Simulation summary

PBEsol gives Sr2HfSnO6 (space group I4/m) a cell length a of 5.698 Å, a unit-cell parameter c of 8.221 Å, a D_calc of 7.073 g/cm^3, a mean distance to the closest neighbouring atom of 2.164 Å and a shortest interatomic contact of 2.052 Å. PBE predicts that the point defect Si_{As} in Al3NAs2 (space group I-4m2) (on 1 of 10 sublattice sites) has a cell length a of 3.729 Å, a unit-cell parameter c of 15.68 Å, a ⟨d⟩ from the doped site to its 4 NNs of 2.403 Å and a ΔV/V (per-atom volumes) of 0.031 %. LDA gives Nb2W3Mo2 (space group C2/m) a cell length a of 9.979 Å, a cell length b of 3.150 Å, a unit-cell parameter c of 7.068 Å, a D_calc of 14.03 g/cm^3, a mean distance to the closest neighbouring atom of 2.717 Å and a ∠(a, c) of the conventional cell of 98.25 degrees. PBEsol predicts that AuAg9InSn (space group Pm) has a cell length a of 5.832 Å, a cell length b of 4.106 Å and a unit-cell parameter c of 9.209 Å. PBE+D3(BJ) gives Sb2Se3 (space group C2/m) a cell length a of 6.971 Å, a cell length b of 4.024 Å, a unit-cell parameter c of 9.640 Å, a D_calc of 6.080 g/cm^3, a mean distance to the closest neighbouring atom of 2.836 Å and a mean nearest-neighbour (NN) distance of selenium for a coordination number of 3 of 2.859 Å. In experiments on Sb2Se3 (orthorhombic, Pnma), the density is 5.81 g/cm³. r2SCAN gives MgCdS2 (space group P3m1) a cell length a of 4.091 Å and a unit-cell parameter c of 6.627 Å. LDA gives HfZrTi2O8 (space group Cmm2) a cell length a of 6.605 Å, a cell length b of 6.619 Å and a unit-cell parameter c of 6.137 Å. r2SCAN predicts that NaSb2 (space group Fd-3m) has a cell length a of 8.977 Å. PBE predicts that the point defect As_{Si} (site 3 of 3) in ZrTi3Si4 (space group Cmc2_1) (on 1 of 16 sublattice sites) has a cell length a of 7.407 Å, a cell length b of 10.20 Å, a unit-cell parameter c of 6.676 Å, a ⟨d⟩ from the doped site to its 9 NNs of 2.643 Å and a ΔV/V (per-atom volumes) of 0.400 %. PBEsol predicts that the point defect Zn_{Ga} (site 2 of 2) in Ga3AlAs4 (space group Pmm2) (on 1 of 12 sublattice sites) has a cell length a of 4.017 Å, a cell length b of 8.035 Å, a unit-cell parameter c of 5.683 Å, a ⟨d⟩ from the doped site to its 4 NNs of 2.426 Å and a ΔV/V (per-atom volumes) of -0.366 %. r2SCAN predicts that Ge substituting for Si (site 1 of 2) in PtPdSi2 (space group P21/m) (25% Ge) has a cell length a of 5.638 Å, a cell length b of 3.584 Å, a unit-cell parameter c of 6.057 Å, a ⟨d⟩ from the doped site to its 8 NNs of 2.661 Å and a ΔV/V (per-atom volumes) of 2.297 %. LDA predicts that the point defect Cd_{Al} (site 3 of 3) in Ga3Al3N2P4 (space group Cm) (doped with 11.1% cadmium) has a cell length a of 13.48 Å, a cell length b of 3.584 Å, a unit-cell parameter c of 8.662 Å, a mean distance between the dopant and the closest atom of 2.193 Å and a ΔV/V (per-atom volumes) of 0.711 %. PBE gives the point defect Sb_{Te} (site 3 of 4) in Cd5SeTe4 (space group Cm) (on 1 of 12 sublattice sites) a cell length a of 15.33 Å, a cell length b of 4.603 Å, a unit-cell parameter c of 11.32 Å, a ⟨d⟩ from the doped site to its 4 NNs of 2.785 Å and a ΔV/V (per-atom volumes) of -0.177 %. PBEsol gives the point defect Al_{Si} in B20 cobalt monosilicide (doped with 12.5% aluminum) a cell length a of 4.418 Å, a ⟨d⟩ from the doped site to its 13 NNs of 2.553 Å and a ΔV/V (per-atom volumes) of 1.311 %. rev-vdW-DF2 predicts that the point defect P_{Te} (next to 3 Sb) in hexagonal GST225 (space group P-3m1) (doped with 20% phosphorus) has a cell length a of 4.127 Å, a unit-cell parameter c of 16.91 Å, a ⟨d⟩ from the doped site to its 3 NNs of 2.711 Å and a ΔV/V (per-atom volumes) of -8.063 %. PBEsol predicts that LiZn (space group Pm-3m) has a cell length a of 3.039 Å, a D_calc of 4.277 g/cm^3, a mean distance to the closest neighbouring atom of 2.632 Å and a shortest interatomic contact of 2.632 Å. PBE gives Nb4AsP3 (space group Pmm2) a cell length a of 3.364 Å, a cell length b of 3.383 Å and a unit-cell parameter c of 11.52 Å. r2SCAN gives MnP-type palladium monosilicide (space group Pnma) a cell length a of 5.570 Å, a cell length b of 3.470 Å and a unit-cell parameter c of 6.124 Å. When PdSi (Pnma) is measured, a = 5.599, b = 3.381, c = 6.133 Å (diffraction, on the paper's own axes). rev-vdW-DF2 predicts that Ti2ZrS3Se3 (space group P3m1) has a cell length a of 3.535 Å and a unit-cell parameter c of 17.72 Å. r2SCAN predicts that the point defect Si_{Sb} (site 1 of 5) in Ga4AlSb5 (space group Cm) (on 1 of 15 sublattice sites) has a cell length a of 14.33 Å, a cell length b of 4.325 Å, a unit-cell parameter c of 10.55 Å, a ⟨d⟩ from the doped site to its 4 NNs of 2.433 Å and a ΔV/V (per-atom volumes) of -1.955 %. PBE gives the point defect Cu_{Zn} (site 3 of 3) in MgZn5O6 (space group R3) (on 1 of 10 sublattice sites) a cell length a of 5.695 Å, a unit-cell parameter c of 15.82 Å, a ⟨d⟩ from the doped site to its 4 NNs of 2.009 Å and a ΔV/V (per-atom volumes) of -0.176 %. r2SCAN predicts that NbSiC2 (space group P3m1) has a cell length a of 3.215 Å and a unit-cell parameter c of 16.45 Å. PBEsol predicts that FeCoNi (space group Imm2) has a cell length a of 2.442 Å, a cell length b of 3.514 Å, a unit-cell parameter c of 7.451 Å, a D_calc of 9.010 g/cm^3, a mean distance to the closest neighbouring atom of 2.442 Å and a shortest interatomic contact of 2.442 Å. PBEsol predicts that InAlS3 (space group R3c) has a cell length a of 6.296 Å and a unit-cell parameter c of 16.82 Å.